First-principles data

cubic potassium hexabromotellurate (space group Fm-3m), P = 2 GPa | LDA | mean atomic volume 29 Å³/atom; vs observed: K2TeBr6 (Fm-3m) at ambient pressure: volume = 34.47 Å³/atom (diffraction)